DFT results

1. rhombohedral AgMgF3 (R-3): DFT (r2SCAN) volume 13.3 Å³ per atom
2. tetragonal ordered ZrW0.5Mo0.5 (P4mm): PET-OMat-S (machine-learned potential) lowest optical phonon at the zone centre (negative if imaginary) 105.3 cm⁻¹
3. orthorhombic AuNaO2 (Cmcm): PBEsol+D3(BJ) volume 14.1 Å³ per atom
4. tetragonal SnMnSr2O6 (I4/m): SOGGA (remark: doubtful) hole mass (harmonic mean over directions) 2.537 m_e
5. orthorhombic Zn3SSeTe (Imm2): DFT (PBEsol) lowest optical phonon at the zone centre (negative if imaginary) 55.19 cm⁻¹
6. monoclinic Ga4VTa3 (Cm): DFT (r2SCAN) density of states within about 0.4 eV of the Fermi level 0.367 states/eV per atom, highest zone-centre vibration of the computed cell 299.8 cm⁻¹
7. orthorhombic Al3RhIr2 (Cmmm), +2% biaxial strain in the (001) plane, other dimensions held: hybrid DFT (HSE06) (remark: without LO-TO splitting) highest zone-center phonon frequency 346 cm⁻¹
8. tetragonal TiCu2Ag2Te4 (I-42m): WC (remark: doubtful: it includes the strain energy of another functional's geometry) formation energy -0.21 eV per atom
9. SrO2 (Cmcm): hybrid DFT (HSE06) (remark: without LO-TO splitting) highest zone-center phonon frequency 942 cm⁻¹ [observed: SrO2 (I4/mmm): highest zone-centre phonon 865 cm⁻¹ (powder, Raman)]
10. rhombohedral Pb2TlRbCl6 (R3): hybrid DFT (HSE06) formation energy -1.39 eV per atom
11. tetragonal CuIr (P4/nmm): hybrid DFT (HSE06) (remark: doubtful: the k-mesh, or the interpolation on it, may be too coarse) density of states within about 0.2 eV of the Fermi level 0.396 states/eV per atom, mean Fermi velocity 5.207 10⁵ m/s
12. orthorhombic ordered Sr0.5Ca0.5Cd (Amm2): PET-OMat-S (machine-learned potential) lowest optical phonon at the zone centre (negative if imaginary) 60.05 cm⁻¹